When HfCl4 [P2/c] (-1.5% biaxial strain in the (001) plane) is calculated with PBE0@PBE, the computed lowest direct band-gap energy E_dir is 6.226 eV.
We ran HSE06@PBE on YAl4BN6 [P3m1] (at 6 GPa) and found that its computed lowest direct band-gap energy E_dir is 3.992 eV.
We ran GW (G0W0@LDA) on 2H-GaAs and found that its computed lowest direct band-gap energy E_dir is 0.948 eV. Measurements on GaAs (F-43m) find a band gap of 1.42 eV (300 K, bulk).
When ordered Si0.5Ge0.5 [Cm] is calculated with DFT (PBEsol), the computed lowest direct band-gap energy E_dir is 0.325 eV.
We ran DFT (PBE) on In4AlGaN6 [Cm] and found that its computed lowest direct band-gap energy E_dir is 0.363 eV.
When ZrGeSi4N8 [Pm] is calculated with r2SCAN meta-GGA, the computed lowest direct band-gap energy E_dir is 3.115 eV.
When ordered Mg0.2Hg0.8S [I-4] is calculated with HSE06@PBE, the computed lowest direct band-gap energy E_dir is 1.109 eV.
When Sn2MgO3 [P4/nmm] is calculated with HSE06 hybrid DFT, the computed lowest direct band-gap energy E_dir is 2.582 eV.
We ran HSE06 hybrid DFT on anti-CdCl2-type Cs2O (-1% biaxial strain in the (0001) plane) and found that its computed lowest direct band-gap energy E_dir is 2.548 eV. When unstrained Cs2O (R-3m) is measured, the smallest direct gap is 2.2 eV (powder, 4.2 K, optical absorption).
When PbMg4SeTe4 [R3m] is calculated with HSE06 hybrid DFT, the computed lowest direct band-gap energy E_dir is 2.198 eV.
We ran DFT (PBEsol) on B2AsSb [R3m] and found that its computed lowest direct band-gap energy E_dir is 1.468 eV.
We ran vdW-DF-cx on ordered CdTe0.5Se0.5 [Cm] (+3% uniaxial strain along [010]) and found that its computed lowest direct band-gap energy E_dir is 0.562 eV.
We ran HSE06 hybrid DFT on LaAlS3 [I-4m2] and found that its computed lowest direct band-gap energy E_dir is 1.048 eV.
We ran DFT (PBE) on WMoS2Se2 [P3m1] (+1.2% shear strain between [11-20] and [0001]) and found that its computed lowest direct band-gap energy E_dir is 0.970 eV. In experiments on WMoS2Se2 (alloy, P63/mmc), the optical gap is 1.74 eV (nanostructure, UV-Vis absorbance).
We ran GW (G0W0@PBE) on ZrSnS3Se [P3m1] (at 4.5 GPa) and found that its computed lowest direct band-gap energy E_dir is 1.854 eV.
We ran WC on Mg2GeZnO4 [R3m] and found that its computed lowest direct band-gap energy E_dir is 2.139 eV.